Computed values

Ga4TeSe2S in P3m1 | PBE+D3(BJ) | bulk modulus B 30 GPa
wurtzite BeTe in P63mc | DFT (PBEsol) | bulk modulus B 60 GPa [experiment: BeTe (zinc blende (B3), F-43m): bulk modulus 66.8 GPa (powder, 300 K)]
LuGa2AlO6 in R3 | MACE-MPA-0+D3(BJ) (machine-learned potential) | bulk modulus B 186 GPa
Mo | AM05 | bulk modulus B 283 GPa [experiment: bulk modulus 272.5 GPa (bcc)]
HgBe4SSe4 in Imm2 | PET-MAD-S 1.6 (machine-learned potential) | bulk modulus B 73 GPa
WVO4 in Cmmm | SevenNet-0 (machine-learned potential) (remark: doubtful: it relaxed to a cell whose proportions differ from the given one's by over 8%) | bulk modulus B 183 GPa
cubic Ca2Si | BLYP+D3(BJ) | bulk modulus B 42 GPa
Ba2ZrSnO6 in Fm-3m | MACE-MPA-0 (machine-learned potential) | bulk modulus B 141 GPa
Ga4Al4N7Sb in Cm | PET-OMat-S (machine-learned potential) | bulk modulus B 111 GPa
wurtzite CdO | revPBE+D3(BJ) | bulk modulus B 92 GPa [experiment: CdO (monteponite, Fm-3m): bulk modulus 148 GPa (298 K, isothermal, K' fixed at 4)]
LuIn2Al in P4/mmm, at the lattice parameters of LuIn2Ga | DFT (PBEsol) | bulk modulus B 70 GPa
SrMgS2 in R-3m | MACE-MPA-0 (machine-learned potential) | bulk modulus B 57 GPa
YAl3 in Pm-3m, at the lattice parameters of YPt3 | SevenNet-0 (machine-learned potential) | bulk modulus B 120 GPa
Y2ScAlN4 in R-3m | MACE-MPA-0 (machine-learned potential) | bulk modulus B 186 GPa
Si3As4 in P-43m | DFT (PBE) | bulk modulus B 58 GPa
W in Im-3m | DFT (PBEsol) | bulk modulus B 327 GPa [experiment: bulk modulus 310 GPa (bcc, 298 K)]